Calculated properties

Formula, Symmetry, System, expt., Theory, Remark, Result
monoclinic Al5Pt2Ti, P2/m, -, -, rMS-RPBEl, -, ΔEf -0.6 eV/atom
monoclinic Nb2PdS6, C2/m, "+2.4% biaxial strain in the (010) plane, other dimensions held", -, r²SCAN+D3(BJ), -, average distance from each atom to its closest neighbor 2.413 Å; min. Pd–1NN distance 2.343 Å; largest Pd–ligand distance in the first coordination shell 2.360 Å
trigonal BiTlKH, P3m1, on the lattice of KInBiH, -, r²SCAN50, doubtful, calculated band gap Eg 1.9 eV
triclinic N, P-1, at 1 GPa, "N2 (Pa-3): optical gap = 8.5 eV (film, 6 K, VUV absorption)", HSE06+D3(BJ), -, calculated smallest direct gap 8.964 eV; reciprocal of the direction-averaged inverse hole effective mass 4.039 m_0
orthorhombic Na4TlCl5, Immm, -, -, r²SCAN+rVV10, doubtful, reciprocal of the direction-averaged inverse hole effective mass 0.735 m_0
Cu2ZnSnSe4, I-42m, +2.25% shear strain between [110] and [001], -, r2SCAN meta-GGA, -, strain energy 1.357 meV atom⁻¹; shear stress τ 0.832 GPa
hexagonal Al2PtHf6, P-62m, +0.8% uniaxial strain along [1-100], -, rev-vdW-DF2, -, "near-Fermi-level density of states (DOS, window half-width ≈ 0.2 eV) 0.883 states/eV per atom"
tetragonal In2Sr4N, I41/amd, -, -, DFT (PBEsol), -, "near-Fermi-level density of states (DOS, window half-width ≈ 0.4 eV) 0.462 states/eV per atom"